Calculated properties

| Crystal | Space group | Case | measured | Theory | Remark | Result |
|---|---|---|---|---|---|---|
| AgHg2AlTe4 | I-42m | - | - | PET-OMat-S (machine-learned potential) | - | volume 34.1 A^3/atom |
| RbKO2 | C2/c | - | - | r2SCAN meta-GGA | - | mass density 3.173 g cm⁻³; mean nearest-neighbour (NN) spacing 2.109 Å; unit-cell edge length a 6.906 Å; length of lattice vector b 7.150 Å; unit-cell parameter c 6.654 Å; conventional unit-cell parameter β 94.07 ° |
| EuTi2Ir2 | I4/mmm | - | - | r2SCAN meta-GGA | - | E_f -0.82 eV per atom |
| Ti4N | Pm-3m | - | - | DFT (PBEsol) | - | E_f -0.84 eV per atom |
| vacancy-ordered double perovskite rubidium hexachlorotitanate | Fm-3m | - | - | r2SCAN meta-GGA | - | softest optical mode frequency at q = 0 (negative if unstable) 42.28 cm^-1; direction-averaged optical dielectric constant 3.107; mean long-wavelength refractive index 1.763; signed birefringence (n_ε − n_ω) 0.000 |
| Pb2Cd3STe4 | R3m | - | - | rev-vdW-DF2 | - | calculated band gap 0.81 eV |
| KNa3O2 | P-4m2 | - | - | r2SCAN meta-GGA | - | calculated band gap 2.27 eV |
| HgCdC4N4S4 | I-4 | +3% [100] uniaxial strain | unstrained HgCdC4N4S4 (I-4): highest zone-centre phonon = 2120 cm⁻¹ (FTIR absorption) | r2SCAN meta-GGA | without LO-TO splitting | highest-frequency Γ mode without LO–TO splitting 2199 cm^-1 |